Simulation summary

In the lab, TiNiSi (Pnma) shows a volume of 13.19 Å³/atom (diffraction). DFT (r2SCAN) predicts that orthorhombic TiNiSi (Pnma) has an atomic volume of 13.0 Å³/atom.
DFT (PBEsol) predicts that SnMg₂GeO₆ (No. 146) (+0.8% uniaxial strain along [1-100]) has an atomic volume of 10.6 Å³/atom.
Experimentally, InN (P63mc) has a volume of 15.39 Å³/atom (diffraction). WC gives hexagonal indium nitride an atomic volume of 15.6 Å³/atom.
Experiment gives unstrained FeAl2O4 (Fd-3m) a volume of 9.69 Å³/atom (diffraction). PET-OMat-S (machine-learned potential) predicts that FeAl₂O₄ (iron aluminate) (No. 227) (+0.75% biaxial strain in the (001) plane) has an atomic volume of 10.0 Å³/atom.
DFT (PBE) gives TaVO₄ (No. 65) an atomic volume of 11.3 Å³/atom.
SevenNet-l3i5 (machine-learned potential) predicts that Fe₅CuSe₆ (No. 164) (-1% uniaxial strain along [11-20]) has an atomic volume of 16.2 Å³/atom.
DFT (PBE) gives GeSb2Se2Te2 (R-3m) (at 4 GPa) an atomic volume of 26.0 Å³/atom.
DFT (PBE) predicts that ZnNaP (No. 129) (+3% uniaxial strain along [001]) has an atomic volume of 19.6 Å³/atom.